Simulation summary

[r²SCAN] rocksaline MoMgN2, (11-20) in-plane biaxial strain of +1.6%: frequency of the lowest Γ-point optical mode (negative values denote imaginary frequencies) = 114.3 cm⁻¹, orientation-averaged phonon thermal conductivity at 300 K = 44.10 W/(m·K), κ_lat ⊥ c at 300 K = 54.39 W/(m·K), κ_L along the c axis at 300 K = 23.52 W/(m·K), directionally averaged lattice thermal conductivity at 300 K without isotope scattering = 51.97 W/(m·K)
[SevenNet-l3i5 (machine-learned potential)] Zn2Cu2MgO5 (space group No. 160): frequency of the lowest Γ-point optical mode (negative values denote imaginary frequencies) = 41.84 cm⁻¹
[PBEsol] ZnCuSr2 (space group No. 160): frequency of the lowest Γ-point optical mode (negative values denote imaginary frequencies) = 67.79 cm⁻¹
[PBEsol] Sn2PtFeNb2 (space group No. 122), +3% (100) biaxial strain, out-of-plane dimension fixed: frequency of the lowest Γ-point optical mode (negative values denote imaginary frequencies) = 83.12 cm⁻¹
[PBEsol] B2 FeCo (space group No. 221), +2.4% (110) biaxial strain, out-of-plane dimension fixed: frequency of the lowest Γ-point optical mode (negative values denote imaginary frequencies) = 224.5 cm⁻¹
[PET-OMat-S (machine-learned potential)] Cr7Ge (space group No. 200), (001) in-plane biaxial strain of -0.5%: frequency of the lowest Γ-point optical mode (negative values denote imaginary frequencies) = 152.2 cm⁻¹
[r²SCAN] stannite SnHgCu2Te4: frequency of the lowest Γ-point optical mode (negative values denote imaginary frequencies) = 36.21 cm⁻¹, κ_L along the c axis at 300 K = 2.099 W/(m·K); vs observed: thermal conductivity 1.1 W/(m K) (295 K, less the electrons' part, lattice part)
[PET-OMat-S (machine-learned potential)] Ga2IrSc (space group No. 63), uniaxial strain ε = +3% along [010]: frequency of the lowest Γ-point optical mode (negative values denote imaginary frequencies) = 62.40 cm⁻¹
[r²SCAN] Ag2BaBr8 (space group No. 97), uniaxial strain ε = +1% along [110] (remark: doubtful: it relaxed to a cell whose proportions differ from the given one's by over 8%): frequency of the lowest Γ-point optical mode (negative values denote imaginary frequencies) = 31.32 cm⁻¹
[HSE06] LuAcNa2S4 (space group No. 10): frequency of the lowest Γ-point optical mode (negative values denote imaginary frequencies) = 52.50 cm⁻¹
[r²SCAN] KSnS3 (space group P-1), -4.5% biaxial strain in the (001) plane, other dimensions held: frequency of the lowest Γ-point optical mode (negative values denote imaginary frequencies) = 66.69 cm⁻¹
[r²SCAN+D3(BJ)] Al2Mg2Te4Se (space group No. 164), uniaxial strain ε = +1% along [1-100]: frequency of the lowest Γ-point optical mode (negative values denote imaginary frequencies) = 28.46 cm⁻¹
[PET-OMat-S (machine-learned potential)] ordered Ti0.5Hf0.5CuGe2 (space group No. 99): frequency of the lowest Γ-point optical mode (negative values denote imaginary frequencies) = 86.67 cm⁻¹
[PBEsol] ordered Cd0.6Mg0.4S0.8Te0.2 (space group No. 160): frequency of the lowest Γ-point optical mode (negative values denote imaginary frequencies) = 26.83 cm⁻¹, orientation-averaged phonon thermal conductivity at 300 K = 5.936 W/(m·K), κ_lat ⊥ c at 300 K = 7.334 W/(m·K), directionally averaged lattice thermal conductivity at 300 K without isotope scattering = 6.112 W/(m·K)
[PBEsol] MgNi2FeN (space group No. 123): frequency of the lowest Γ-point optical mode (negative values denote imaginary frequencies) = 149.6 cm⁻¹
[HSE06] K2TlVSe4 (space group I-42m), +2% uniaxial strain along [001], other dimensions held: frequency of the lowest Γ-point optical mode (negative values denote imaginary frequencies) = 37.17 cm⁻¹